Computed values

According to GGA-PBE, Ti$_{2}$WFe$_{9}$ (#160) has a lattice constant a of 5.115 Å and a lattice constant c of 19.66 Å.
At the r²SCAN+rVV10 level, CoPt$_{3}$GeSi$_{3}$ (#6) ((010) plane strained biaxially by +1%) shows a density of states within about 0.2 eV of the Fermi level of 0.271 states/eV per atom, an energy relative to the unstrained cell of 2.348 meV/atom and a mean in-plane stress, positive in tension of 2.664 GPa.
According to GGA-PBEsol, TiSi3O8 (P3) has an energy of formation of -2.9 eV/atom.
According to GGA-PBE, Hg$_{2}$MgTe$_{3}$ (#44) (remark: doubtful: the gap is so narrow that the bands may be crossed or inverted) has a calculated smallest direct gap of 0.124 eV.
At the GGA-PBE level, InGa5Sb6 (Cm) shows a volume of 32 Å³/atom.
According to GGA-PBEsol, ScInAl$_{2}$O$_{6}$ (#164) has a calculated band gap of 2.9 eV.
At the PET-OMAD-S (machine-learned potential) level, LiGaSe$_{2}$ (#160) (+2.4% shear deformation between [1$\bar{1}$00] and [0001]) (remark: without LO-TO splitting) shows a top optical phonon of 434 cm-1.
According to mBJ, B$_{2}$NP (#187) has a hole mass (harmonic mean over directions) of 0.149 m_e.
At the rVV10 level, HfPdTe4 (P2/m) shows a volume of 29 Å³/atom.
According to SevenNet-0 (machine-learned potential), AgInGe2O6 (R-3) has a volume of 15 Å³/atom.
According to GGA-PBE, Ni$_{7}$Hg$_{5}$B$_{3}$ (#51) has a largest spin moment on one atom of 0.000 μB.
According to HSE06@PBE, 19H-SiC (#156) ((0001) plane strained biaxially by -1.2%) has a calculated smallest direct gap of 4.154 eV. Measurements on unstrained SiC (cubic, F-43m) find a smallest direct gap of 6.0 eV (300 K).
According to PET-OMat-S (machine-learned potential), hexagonal-diamond Ge ((0001) plane strained biaxially by -3%) has a lowest optical phonon at the zone centre (negative if imaginary) of 49.71 cm⁻¹.
At the GGA-PBEsol level, Pb$_{3}$STe$_{2}$ (#139) (uniaxial strain ∥ [001]: -2.4%) shows a lattice constant a of 4.458 Å, a lattice constant c of 18.31 Å, a density of 8.295 g/cm³, a mean distance to the nearest neighbour of 2.985 Å, a shortest distance from Te to its first shell of neighbours of 3.115 Å and a longest distance from Te to its first shell of neighbours of 3.183 Å.
At the HSE06@PBE level, AlBN$_{2}$ (#156) ((0001) plane strained biaxially by -3%) shows a calculated smallest direct gap of 5.979 eV.
At the PET-OMAD-S+D3(BJ) (machine-learned potential) level, InPS$_{4}$ (#82) shows a volume of 22 Å³/atom. In the lab, InPS4 (I-4) shows a volume of 23.87 Å³/atom (diffraction).
At the GGA-PBEsol level, FeCoPd2 (Pmmm) shows a net moment of 1.4 μB/atom.
According to GGA-PBEsol, CaSrPb2O6 (P4/mmm) (on the lattice of CaSrTi2O6) has a mean distance to the nearest neighbour of 2.094 Å and a mean distance from the Pb site to its 6 nearest neighbours of 1.937 Å.
According to PET-OMat-S (machine-learned potential), PtNiGeSi (P21) (-0.75% uniaxial strain along [100]) has an energy relative to the unstrained cell of 0.247 meV/atom and a uniaxial stress, positive in tension of -0.719 GPa.
According to PET-OMAD-S (machine-learned potential), In$_{6}$Se$_{7}$ (#11) ((001) plane strained biaxially by +0.8%) has an energy relative to the unstrained cell of 0.679 meV/atom and a mean in-plane stress, positive in tension of 0.520 GPa.
According to EAM (force field), TaW (#65) (ε$_{biax}$ = -3.6% in the (100) plane, all other strains zero) has an energy relative to the unstrained cell of 82.39 meV/atom and a mean in-plane stress, positive in tension of -23.46 GPa.
According to GGA-PBE, TiFe$_{15}$Al$_{4}$ (#123) has a largest spin moment on one atom of 2.360 μB.
At the DFT-LDA level, AgCrO$_{2}$ (#12) ((010) plane strained biaxially by -0.75%) shows a largest spin moment on one atom of 2.812 μB.
According to GGA-PBE, TiTaSi$_{4}$ (#22) has a lattice constant a of 4.812 Å, a lattice constant b of 8.326 Å, a lattice constant c of 8.633 Å, a density of 6.552 g/cm³ and a mean distance to the nearest neighbour of 2.549 Å.